PET-OMAD-S (machine-learned potential) predicts that MgTi2C (space group R3m) has a cell volume per atom of 15.0 Å3/atom.
r2SCAN gives Pd5In2Ge (space group Pbam) a cell volume per atom of 16.2 Å3/atom.
HSE06 predicts that Sc2Rh3Sn2 (space group Cm) has a cell volume per atom of 18.0 Å3/atom.
HSE06 predicts that ScInGaCrO6 (space group R3) has a cell volume per atom of 10.9 Å3/atom.
r2SCAN+D4 gives Cd4HgS3Te2 (space group Cm) a cell volume per atom of 28.6 Å3/atom.
r2SCAN gives Ru2Ni3Al5 (space group Cmmm) a cell volume per atom of 12.4 Å3/atom.
PBEsol gives MgLi2SiSTe3 (space group Cm) a cell volume per atom of 26.9 Å3/atom.
LDA gives PuMn2Si2 (space group I4/mmm) a cell volume per atom of 14.5 Å3/atom.
PBEsol predicts that CaYLi2Pb2 (space group C2/m) has a cell volume per atom of 24.3 Å3/atom.
r2SCAN gives Co6Pd (space group R-3m) a cell volume per atom of 11.5 Å3/atom.
PET-OMat-S (machine-learned potential) gives Ti4CrAlN2 (space group P-6m2) a cell volume per atom of 12.9 Å3/atom.
PBEsol gives FeCo3B4 (space group Cm) a cell volume per atom of 7.6 Å3/atom.
HISS gives Sc6Zn2Cd3Si (space group Amm2) a cell volume per atom of 20.1 Å3/atom.
GAM gives ZnIn2SnN4 (space group Pmm2) a cell volume per atom of 15.6 Å3/atom.
As measured, MgTiO3 (R-3) has a volume of 10.26 Å³/atom (diffraction). AM05 predicts that LiNbO3-type MgTiO3 has a cell volume per atom of 10.3 Å3/atom.
r2SCAN gives Tl3SeF (space group P21/m) a cell volume per atom of 29.0 Å3/atom.